First-principles data

Compound  Space group  Case  Theory  Cell volume per atom [Å³/atom]  measured
KSi2O4Cl  R-3m  -  r2SCAN+rVV10  19.5  -
TaVC  P3m1  -  DFT (r2SCAN)  12.4  -
CsAu(SeO4)2  C2/m  -  DFT (r2SCAN)  17.1  -
Hf4NiSi4  C2/m  -  DFT (r2SCAN)  16.1  -
Al2V3Mo7O18  P1  -  r2SCAN+U  10.9  -
MgSO3·5H2O  P1  no spin  r2SCAN+rVV10  8.7  -
Lu2BeZrO6  Cmc2_1  -  hybrid DFT (HSE06)  11.3  -
CaPd6Al  P4/mmm  -  DFT (r2SCAN)  16.0  -
GdPd6Ag  P4/mmm  -  DFT (r2SCAN)  16.5  -
C15 ZrCo2  Fd-3m  no spin  DFT (PBE)  13.7  ZrCo2 (Fd-3m): volume = 13.89 Å³/atom (diffraction)
KYCo2O6  P4/mmm  -  DFT (r2SCAN)  10.5  -
SrCaAu2Si2  P-6m2  -  DFT (r2SCAN)  23.1  -
BeFe2O4  C2  -  r2SCAN+U  10.9  -
Na4CuNi3O8  C2/m  -  r2SCAN+U  10.1  -
Y3Ni13B2  P6/mmm  -  DFT (r2SCAN)  12.5  -
TiPdSn  P-62m  -  DFT (r2SCAN)  17.7  -
Tc3P  I-4  -  DFT (r2SCAN)  13.5  -
MnO2  Pmmn  -  DFT (PBE)  12.1  MnO2 (P42/mnm): volume = 9.25 Å³/atom (diffraction)
K2PdAs2  Cmcm  -  HSEsol  27.6  -
LiNi2Ga4  P4/mmm  -  DFT (r2SCAN)  13.5  -
Li4TlRuO6  C2  -  DFT (r2SCAN)  10.2  -
CsNaMn2As2  P4/nmm  -  r2SCAN+rVV10  25.9  -
BaCa3Si2O8  P2_1/m  -  DFT (r2SCAN)  15.1  -
Lu4O4SeS  C2/c  -  DFT (PBE)  16.1  -
SnReCl8  P2  -  r2SCAN+rVV10  25.6  -
YBiS3  Pnma  -  HSE06+D3  22.0  -
BOF  Pca21  no spin  r2SCAN+rVV10  9.1  -
Bi2Ge2Po2Te3  P3m1  -  r2SCAN+D4  32.2  -
TlBSe2S  Cc  -  optB86b-vdW  22.9  -
HfOS  R3m  -  DFT (PBE)  16.1  -
LiCrB2O5  P-1  -  r2SCAN+U  9.2  -
Cs2TaBr6  Fm-3m  -  r2SCAN+rVV10  33.9  -